Calculations on a (100) surface slab of CaIr₂GaSi (calcium iridium gallium silicide) (~8 Å thick, indexed on the ordered crystal's axes) with DFT (r2SCAN) yield a work function of 4.16 eV.

With r2SCAN+D3(BJ), we obtain for the (100) surface plane of LaAu₂GaSi (lanthanum gold gallium silicide) in No. 129 (6.5 Å thin film) a work function of 3.86 eV.

Calculations on a (100) surface slab of TiMo₂Al₂ intermetallic (approximately 10 Å thick, indexed in the ordered unit cell, with Pt on the outermost Al sites) with DFT-PBEsol yield a work function of 4.44 eV.

Calculations on the (101̄0) surface plane of MgScGa intermetallic in No. 194 (12.3 Å thin film) with HSE12s yield a work function of 3.94 eV.

With rev-vdW-DF2, we obtain for the (100) surface plane of SrCuGaN (strontium copper gallium nitride) in No. 129 (7.5 Å thin film) a work function of 2.90 eV.

With DFT-PBEsol, we obtain for the (100) surface of SrRh2Sn2 in I4/mmm (6.6 Å film) a work function of 3.84 eV.

Calculations on the (101̄0) surface plane of Mg₃Y₂Cu intermetallic in No. 194 (5.1 Å thin film) with SG4 yield a work function of 3.18 eV.

Calculations on the (010) surface plane of RuPtO₄ (ruthenium platinum oxide) in No. 14 (6.7 Å thin film) with hybrid DFT (HSE06) yield a work function of 6.48 eV.

Calculations on the (100) surface of Au2Ag in Cmcm (10.2 Å film) with r2SCAN+D3(BJ) yield a work function of 4.69 eV.

Calculations on a Sb substitutional on Se (site 1 of 5) in a sheet of Hf₃TiS₃Se₅ (1/15 substitution) with DFT-PBEsol (remark: doubtful) yield a work function of 5.35 eV.

Calculations on a (112̄0) surface slab of AgCu₂ intermetallic (t_film ≈ 8 Å, surface ∥ parent {211}_cubic, outermost Ag → Rh) with HISS yield a work function of 4.60 eV.

With DFT-PBEsol, we obtain for the (001) surface plane of Ca₂W₂N₅ (calcium tungsten nitride) in No. 12 (11.4 Å thin film) a work function of 2.94 eV.

Calculations on the (001) surface plane of AgInBi intermetallic in No. 71 (11.7 Å thin film) with DFT (r2SCAN) yield a work function of 4.27 eV.

Calculations on the (0001) surface plane of titanium digermanide in No. 180 (11.3 Å thin film) with rVV10 yield a work function of 4.22 eV.

With HSEsol, we obtain for a (110) surface slab of PtPdCu₂ intermetallic (thickness ~8 Å, Au replacing the outermost Cu atoms) a work function of 5.55 eV.

With DFT (r2SCAN), we obtain for the (110) surface plane of MgInSnBi intermetallic in No. 99 (12.2 Å thin film) (remark: doubtful: the cells may differ in a second way, such as a distortion that only some of them made, so their differences needn't come from the stated change) a work function of 4.02 eV.

Calculations on a 2D sheet of MnAlTe₄ (manganese aluminum telluride) in No. 10 (2 layers thick) with optB88-vdW yield a work function of 5.23 eV.

Calculations on the (110) surface of TiNbWAl in P4mm (9.2 Å film) with TM yield a work function of 4.72 eV.

With AM05, we obtain for a (010) surface slab of Y₂Ni₂Sn intermetallic (thickness ~11 Å, Pt replacing the outermost Ni atoms) a work function of 3.61 eV.

Calculations on the (112̄0) surface plane of C40 vanadium disilicide (9.8 Å thin film) with DFT (r2SCAN) yield a work function of 4.34 eV. Experimentally, VSi2 (P6422) has a work function of 4.63 eV (photoemission in ultrahigh vacuum).

With vdW-DF-cx, we obtain for a 2D sheet of FeGeOSe in No. 29 (2 layers thick) (remark: not the ground state; doubtful: the cells may differ in a second way, such as a distortion that only some of them made, so their differences needn't come from the stated change) a work function of 4.46 eV.

With hybrid DFT (HSE06), we obtain for the (110) surface plane of Ti₃Cu intermetallic in No. 123 (4.0 Å thin film) a work function of 4.20 eV.

Calculations on the (001) surface of Ti4C2O in C2/m (4.6 Å film) with r2SCAN+D3(BJ) yield a work function of 4.69 eV.

With DFT (LDA), we obtain for the (112̄0) surface plane of YIr₂O₆ (yttrium iridium oxide) in No. 162 (7.8 Å thin film) (remark: not the ground state; doubtful) a work function of 5.54 eV.